Calculated properties

## Sb2 Se2 Te1 in R-3m, interstitial Sb (Sbᵢ)
a hydrogen-like model (on r2SCAN+rVV10's band mass) results
remark: a hydrogen-like estimate
depth of the defect donor level from the conduction band edge (HSE06 hybrid functional): 0.00 eV

## Ge7 Sn1 in P-43m
r2SCAN+rVV10 results
K_0: 68 GPa

## trirutile CoTa₂O₆
HSE06 results
calculated band gap: 3.88 eV
lab value: optical gap = 3.22 eV (taking the gap as direct, at an unstated temperature, by diffuse reflectance, on a powder)

## L12 TiAl₃, C interstitial defect (Cᵢ)
r²SCAN results
binding energy of a single interstitial C atom: -1.13 eV
ΔV on adding one C atom: 7.0 Å^3
total magnetic moment of the cell with one extra C atom relative to the pristine cell: 0.00 Bohr magnetons

## Sb8 Se3 in R-3m
r2SCAN+rVV10 results
K_0: 38 GPa

## Au1 In2 Sr1 in Cmcm
r²SCAN results
cell volume per atom: 25.5 Å³ per atom

## 1T-ZrS₂ in P-3m1
rev-vdW-DF2 results
cell volume per atom: 22.5 Å³ per atom

## Ga2 Mg3 Y1 in P-62m
r²SCAN results
magnetic moment: 0.00 Bohr magnetons per atom

## scheelite ZrGeO₄
the study of doping limits (r2SCAN, against HSE06's band edges) results
p-type Fermi level limit above E_v: 1.20 eV

## Ge1 H64 Sn15(001) surface in P1
r2SCAN+rVV10 results
surface energy γ: 0.09 J/m^2

## AgCuIn2Sn2S8 in C2221, (100) surface
r2SCAN+rVV10 results
surface energy γ: 0.52 J/m^2

## As1 Be2 P3 Sn2(201) surface in C2
r2SCAN+rVV10 results
surface energy γ: 1.16 J/m^2

## La2MgMnO6 in R-3, (10-14) surface
the study of adsorption in HSE06 (starting from r2SCAN's structures) results
E_ads of CO (HSE06): -0.76 eV

## tetradymite-type Sb₂Te₂Se
the single-layer tool (HSE06, on r2SCAN+rVV10's structure) results
free-standing single-layer band gap calculated with the HSE06 hybrid functional: 1.02 eV

## NiGa2Se4 in P-3m1
r2SCAN+rVV10 results
sliding energy barrier: 1.40 meV/Å^2
energy barrier for interlayer sliding at the more resistant gap if two exist: 1.40 meV/Å^2

## Ag1 Cd2 In1 S4 in Cm
r²SCAN results
D_calc: 4.77 g/cm³
formation energy with respect to competing phases: 24 meV per atom
cohesive energy: 3.07 eV/atom

## Ge1 N1 Sc2(10-10) surface in P6₃/mmc
PBEsol results
work function φ: 3.29 eV

## Gd24Ga7AlO48 in Cm, (111) surface
r²SCAN results
remark: may be polar
surface energy γ: 1.33 J/m^2

## Ag1 P1 Pt1 S2 in P2₁/c
a calculation of effective masses (r2SCAN on HSE06's structure, without spin-orbit coupling) results
energy separation between the CBM and the opposite-spin conduction band edge: 0.00 eV
splitting between the lowest and next conduction bands at the conduction band minimum: 0.25 eV
minimum splitting between the top two valence bands near the VBM: 0.00 eV
hole effective mass in the lightest direction: 0.92 m0
highest hole effective mass in any crystal direction: 2.73 m0
absolute VBM offset between spin channels: 0.00 eV

## Al8 Fe4 Tb1 in I4/mmm
r²SCAN results
D_calc: 5.23 g/cm³
formation energy with respect to competing phases: -27 meV per atom
electronic density of states at the Fermi level N(E_F): 0.48 per eV per atom

## rock-salt MgO, Ag replacing Mg (Ag_Mg)
r2SCAN, against HSE06's band edges results
donor ionization energy: 4.59 eV
energy of the defect's acceptor level (E_VBM = 0): 2.92 eV
depth of the deepest CTL from the closest band edge: 2.92 eV

## karrooite (MgTi₂O₅)
a fit to the RPA's screening (on r2SCAN's bands) results
range-separation parameter: 1.37 Å⁻¹

## N6 Nb5 in P6₃/mcm, dilute Pt impurity
r²SCAN results
dilute heat of solution of Pt: 3.02 eV
solution enthalpy ΔH_sol of Pt at the solid solubility limit: 3.34 eV
ΔV_rel(Pt): 7.7 Å^3

## Ba1 Bi2 Pd3(40-1) surface in C2/m
r²SCAN results
work function φ: 3.01 eV